Calculated properties

In the lab, NiSb (NiAs type, P63/mmc) shows a formation enthalpy of -66.2 kJ/mol (298 K). When NiSb [P63/mmc] (started as wurtzite) is calculated with LAK (remark: doubtful: it includes the strain energy of another functional's geometry), the formation energy is 0.13 eV per atom.

We ran vdW-DF2 on KBiRu2O6 [P4/mmm] and found that its D(E) averaged from about 0.2 eV below to about 0.2 eV above EF is 0.585 states/eV per atom.

We ran GGA-PBE on monoclinic WO3 [P21/c] (+2% uniaxial strain along [100], other dimensions held) and found that its mean nearest-neighbour distance is 1.822 angstrom, its shortest O nearest-neighbour distance is 1.791 angstrom and its longest O bond length in the first coordination shell is 1.915 angstrom.

When SrCaIr3O8 [R3m] is calculated with revPBE (remark: doubtful: the average over energy may be far from the value at the Fermi level itself, and can even change the other way), the D(E) averaged from about 0.4 eV below to about 0.4 eV above EF is 0.467 states/eV per atom.

We ran GGA-PBEsol on ordered Ga0.5In0.5BN2 [Cm] and found that its mean atomic volume is 9.3 Å3/atom.

When Mg4ZnO5 [I4/m] is calculated with PBE+D3(BJ), the mean atomic volume is 9.7 Å3/atom.

We ran GGA-PBE on Cr4Pt2B [Fd-3m] and found that its mean atomic volume is 12.9 Å3/atom.

When a sheet of NbSe2 is calculated with PET-OMat-S (machine-learned potential), the formation energy is -0.85 eV per atom.

When Sc5InN6 [Cmmm] is calculated with GGA-PBE, the calculated smallest direct gap is 0.487 eV.

When ordered Cd0.5Zn0.5S [R3m] (at the lattice parameters of CdZnSe2) is calculated with GGA-PBE, the mean nearest-neighbour distance is 2.517 angstrom and the average nearest-neighbor distance at the 4-coordinate S site is 2.582 angstrom.

We ran PET-OMAD-S (machine-learned potential) on luzonite Ga3AlAs4 [P-43m] (+2.4% biaxial strain in the (001) plane) and found that its strain energy per atom is 7.710 meV per atom and its mean in-plane normal stress in the tension-positive convention is 2.195 GPa.

We ran GGA-PBEsol on Ba2TiSnO6 [P4/mmm] (remark: doubtful) and found that its average electron effective mass is 0.66 m₀.

When Cu3Cl2Br [I4/mmm] is calculated with GGA-PBEsol, the theoretical density is 5.734 g/cc, the mean nearest-neighbour distance is 2.449 angstrom, the length of lattice vector a is 3.623 angstrom, the lattice parameter c is 15.07 angstrom and the average nearest-neighbor distance at the 6-coordinate Cu site is 2.545 angstrom.

We ran MS2 on TiNb3Ru8Al4 [R-3m] (biaxial ε∥ = +2.4%, (0001) plane) and found that its mean atomic volume is 14.8 Å3/atom.

When ordered InGa0.5Al0.5S3 [R3] is calculated with HSE06@PBE, the calculated smallest direct gap is 2.142 eV.

We ran DFT-LDA on CdGeN2 [P-6m2] and found that its mean atomic volume is 15.2 Å3/atom.

In experiments on Si3N4 (P31c), the optical gap is 5.6 eV (powder, diffuse reflectance edge). When α-Si3N4 is calculated with DFT-LDA, the calculated smallest direct gap is 4.555 eV.

When ordered Ge0.5Si0.5C [P-6m2] (uniaxial strain ε = +0.5% along [0001]) is calculated with vdW-DF-cx, the harmonic mean of the directional hole effective masses is 0.468 m₀.

When SnMgO2 [P4/nmm] is calculated with rev-vdW-DF2, the formation energy is -1.96 eV per atom.

When Sb2O4Se [C2/m] (under 6 GPa pressure) is calculated with GGA-PBEsol, the length of lattice vector a is 8.916 angstrom, the cell length b is 7.642 angstrom, the lattice parameter c is 5.427 angstrom, the theoretical density is 4.546 g/cc, the mean nearest-neighbour distance is 1.997 angstrom and the average nearest-neighbor distance at the 4-coordinate Sb site is 1.917 angstrom.

When SnSi5 [P3m1] is calculated with HSE, the calculated bandgap energy is 0.64 eV.

We ran GGA-PBE on BaPd2P2 [P4/mmm] (at 1 GPa) (remark: without LO-TO splitting) and found that its maximum zone-center phonon frequency (no LO-TO splitting) is 324 cm⁻¹.

When GeSn2N4 [Pm] is calculated with HSE06@PBE, the calculated bandgap energy is 1.65 eV.

We ran vdW-DF-C09 on Sr2MgWSe6 [I4/m] (remark: doubtful) and found that its D(E) averaged from about 0.2 eV below to about 0.2 eV above EF is 0.302 states/eV per atom.

We ran HSE on Cu3TaAs2I2 [Cmm2] (biaxial ε∥ = -1.5%, (010) plane) and found that its calculated smallest direct gap is 1.339 eV.

When unstrained NiPS3 (monoclinic layered honeycomb, C2/m) is measured, the ordered moment is 1.05 μB (for Ni, quoted from earlier experiment). When NiPS3 [C2/m] (+2.4% uniaxial strain along [010]) is calculated with DFT-LDA (remark: not the ground state), the D(E) averaged from about 0.2 eV below to about 0.2 eV above EF is 0.634 states/eV per atom and the maximum local spin moment is 0.001 μ_B.

When rhombohedral RbGeI3 is calculated with GGA-PBEsol, the Debye temperature from elastic constants is 140.8 K.

When KLaHfTiO6 [F-43m] is calculated with HSEsol, the calculated smallest direct gap is 3.827 eV.

When CsTlHBr [P4mm] is calculated with GGA-PBE (remark: without LO-TO splitting), the maximum zone-center phonon frequency (no LO-TO splitting) is 749 cm⁻¹.

We ran HSE06@PBE on Ga5AlN6 [P3m1] and found that its calculated bandgap energy is 3.03 eV.

When ordered MoTe1.75S0.25 [Cm] is calculated with DFT-LDA, the average electron effective mass is 0.60 m₀.

When ordered CaZr0.5Ti0.5O3 [P4/mmm] is calculated with SevenNet-0 (machine-learned potential), the mean atomic volume is 13.2 Å3/atom.